Simulation summary

With r2SCAN, we obtain for LiRhZnSn in F-43m a calculated VBM–CBM gap of 0.00 eV. With HSE06, we obtain for orthorhombic MoCuCd₆As₁₆ in I222 a calculated VBM–CBM gap of 0.91 eV. With r2SCAN+rVV10, we obtain for rhombohedral Rb₂HI in R-3m a calculated VBM–CBM gap of 3.79 eV. Calculations on orthorhombic Y₃Au₄Zn₂ in Amm2 with r2SCAN yield a calculated VBM–CBM gap of 0.00 eV. Calculations on ZnAlPS in Pmn21 with r2SCAN yield a calculated VBM–CBM gap of 2.76 eV. Calculations on CaZr(AsO4)(PO4) in I-4m2 with HSE06 yield a calculated VBM–CBM gap of 5.63 eV. Calculations on triclinic In₁₄AlSb₃As₁₂ in P1 with HSE06 yield a calculated VBM–CBM gap of 0.44 eV. Calculations on triclinic CuIn₄SbF₂₀ in P-1 with HSE06+D3 yield a calculated VBM–CBM gap of 3.19 eV. With HSE06, we obtain for LiMgSn2Ta3WO16 in P1 a calculated VBM–CBM gap of 4.20 eV. Calculations on monoclinic K₇La₅H₂O₁₀ in C2/m with HSE06 yield a calculated VBM–CBM gap of 3.97 eV. With r2SCAN+rVV10, we obtain for monoclinic SnGe₉ in P2₁ a calculated VBM–CBM gap of 0.22 eV. Measurements on Ge0.9Sn0.1 (alloy, Fd-3m) find a smallest direct gap of 0.53 eV (film, 59 nm, 82 K, photovoltage spectroscopy). With DD-RSH-CAM with spin-orbit coupling, we obtain for BaPbS2 in Amm2 a calculated VBM–CBM gap of 2.62 eV. With HSE06, we obtain for cubic NaTlCu₁₂Al₁₆Th₂O₄₈ in Fm-3 a calculated VBM–CBM gap of 2.71 eV. With HSE06, we obtain for monoclinic PbHf₂SnSe₂S₄ in P2₁/c a calculated VBM–CBM gap of 1.51 eV. Calculations on monoclinic AgScV₂O₇ in P2₁/c with HSE06 yield a calculated VBM–CBM gap of 4.43 eV. Calculations on hexagonal KCuTe in P6₃/mmc with HSE06 yield a calculated VBM–CBM gap of 1.66 eV.